Task: estimate the OFR2 result for Cu2Ti3Hf [P4mm].
Answer: density of states N(E) averaged over approximately EF ± 0.2 eV 0.543 states/eV per atom

Q: What does r2SCAN+SOC give for Zn2Cu4Ca [I4/mmm]?
A: The density of states N(E) averaged over approximately EF ± 0.2 eV is 0.336 states/eV per atom.

Q: What does PBEsol+DMFT give for V2GaInO8 [C2/m]?
A: The maximum long-time d-shell magnetic moment in the paramagnetic phase is 0.050 μB and the maximum short-time (τ = 0) d-shell moment is 1.474 μB.

Q: What does DFT (r2SCAN) give for Al4GaInP2As4 [Cm] ((100) in-plane biaxial strain of +3%) (remark: without LO-TO splitting)?
A: The highest Γ-point phonon frequency is 400 cm-1.

Task: estimate the LC-ωPBE result for hexagonal CrSi2 (P = 10 GPa).
Answer: computed smallest direct gap 6.201 eV
Measurements on CrSi2 (P6222) at ambient pressure find a smallest direct gap of 0.67 eV (optical absorption).

Task: estimate the optB88-vdW result for Zn4HgCdSe2Te4 [P2].
Answer: E_f -0.34 eV per atom

Task: estimate the DFT (PBEsol) result for delta′-NbN [P63/mmc] (remark: without LO-TO splitting).
Answer: highest Γ-point phonon frequency 661 cm-1

Task: estimate the DFT (r2SCAN) result for GaMoO4 [Cmmm].
Answer: E_f -2.04 eV per atom

Task: estimate the r2SCAN+rVV10 result for AuSrBaP [F-43m].
Answer: computed bandgap energy 0.84 eV

Task: estimate the PBEsol+SOC result for PbZnBa2 [Fm-3m].
Answer: V/N 35.1 A^3/atom

Task: estimate the DFT (r2SCAN) result for Sn2Al2Se3S [Fmm2] ([010] axis strained uniaxially by -4.5%) (remark: without LO-TO splitting).
Answer: highest Γ-point phonon frequency 449 cm-1

Q: What does DFT (r2SCAN) give for Al3BN2P2 [P-4m2] (P = 4 GPa)?
A: The lowest zone-center optical phonon frequency (negative if imaginary) is 180.4 cm-1, the average lattice thermal conductivity at room temperature is 114.2 W m⁻¹ K⁻¹, the phonon thermal conductivity perpendicular to the c-axis at room temperature is 131.0 W m⁻¹ K⁻¹, the lattice contribution to the c-axis thermal conductivity at room temperature is 80.52 W m⁻¹ K⁻¹ and the average lattice thermal conductivity of the isotopically pure crystal at room temperature is 115.4 W m⁻¹ K⁻¹.

Task: estimate the TM result for BeO [P42/mnm].
Answer: E_f -2.77 eV per atom
In experiments on BeO (P63mc), the formation enthalpy is -609.4 kJ/mol, or -3.158 eV/atom (298 K, Kubaschewski thermochemical tables).

Q: What does r2SCAN+D3(BJ) give for B2S3 [Cmc21] (+1% uniaxial strain along [100])?
A: The lowest zone-center optical phonon frequency (negative if imaginary) is 162.9 cm-1, the average high-frequency dielectric constant is 6.748 and the direction-averaged n(0) is 2.598.

Q: What does DFT (PBEsol) give for BaAgCuAs2 [I-4m2]?
A: The computed bandgap energy is 0.00 eV.

Q: What does DFT (PBEsol) give for Ga2Au2HfSr [P-6m2]?
A: The in-plane ρλ product is 22.99 10⁻¹⁶ Ω m², the ρλ along the c-axis is 25.49 10⁻¹⁶ Ω m², the VRH Poisson's ratio is 0.275, the longitudinal acoustic velocity (polycrystalline average) is 3.709 km s⁻¹, the S-wave velocity of the polycrystalline material is 2.067 km s⁻¹ and the Debye temperature ΘD from the average sound velocity is 248.6 K.

Task: estimate the DFT (LDA) result for K3Br2ClF6 [C2/m].
Answer: ΔE_mix vs. R-3m KClF2 and R-3m KBrF2 0.972 meV/atom

Q: What does r2SCAN+D3(BJ) give for Mg3BeSe2Te2 [Pmm2]?
A: The V/N is 26.7 A^3/atom.

Q: What does MACE-MPA-0 (machine-learned potential) give for NbBiCa2O6 [R-3]?
A: The c44 is 52.54 GPa, the VRH Poisson's ratio is 0.302, the longitudinal acoustic velocity (polycrystalline average) is 5.980 km s⁻¹, the S-wave velocity of the polycrystalline material is 3.186 km s⁻¹ and the Debye temperature ΘD from the average sound velocity is 433.7 K.

Q: What does SevenNet-l3i5 (machine-learned potential) give for 10H-SiC [P3m1] ([0001] axis strained uniaxially by +0.5%)?
A: The E(ε) − E(0) is 0.347 meV/atom and the applied uniaxial stress (σ > 0 for tension) is 2.097 GPa.

Task: estimate the DFT (r2SCAN) result for InAgAu4 [C2/m] ([001] axis strained uniaxially by -0.8%).
Answer: d_max from Ag to its first coordination shell 3.039 angstrom and mean strain normal to the load axis 0.354 %

Q: What does MACE-MPA-0 (machine-learned potential) give for AuCa3N [Pm-3m]?
A: The E_f is -0.78 eV per atom.

Q: What does rVV10 give for Bi2BaSe4 [R-3m]?
A: The direction-averaged hole mass mh (harmonic mean) is 0.306 m0, the arithmetic mean of the Voigt and Reuss shear moduli is 20.47 GPa, the Hill Young's modulus EH is 52.18 GPa, the c11 is 72.57 GPa and the c12 is 22.51 GPa.

Task: estimate the AM05 result for ZrHfCa2P4 [P2/m] (remark: doubtful: it includes the strain energy of another functional's geometry).
Answer: E_f -1.26 eV per atom

Task: estimate the DFT (LDA) result for AuNiTi4 [P4/mmm] (remark: without LO-TO splitting).
Answer: highest Γ-point phonon frequency 331 cm-1

Q: What does HSEsol give for ZnMgSSe [R3m] ((10-10) in-plane biaxial strain of -1.5%)?
A: The computed smallest direct gap is 2.594 eV.

Q: What does PET-OMAD-S (machine-learned potential) give for CuPtScMg [F-43m]?
A: The arithmetic mean of the Voigt and Reuss shear moduli is 39.47 GPa, the Hill Young's modulus EH is 105.7 GPa, the c11 is 135.6 GPa, the c12 is 95.59 GPa, the c44 is 62.11 GPa and the VRH Poisson's ratio is 0.338.

Q: What does PET-MAD-S 1.6 (machine-learned potential) give for Ca3Mg2Al [P4/mmm]?
A: The V/N is 29.6 A^3/atom.

Task: estimate the optB88-vdW result for Pd3Cd2Si [R-3m].
Answer: computed bandgap energy 0.00 eV

Q: What does MACE-MPA-0 (machine-learned potential) give for Mo2NbTa3 [P4/mmm]?
A: The V/N is 17.4 A^3/atom.

Task: estimate the MS2 result for Ir2TiCa [P4/mmm] (remark: doubtful).
Answer: mean magnitude of the group velocity on the Fermi surface 5.865 10⁵ m/s

Q: What does HSE12s give for Y2C electride [R-3m]?
A: The lowest zone-center optical phonon frequency (negative if imaginary) is 130.8 cm-1.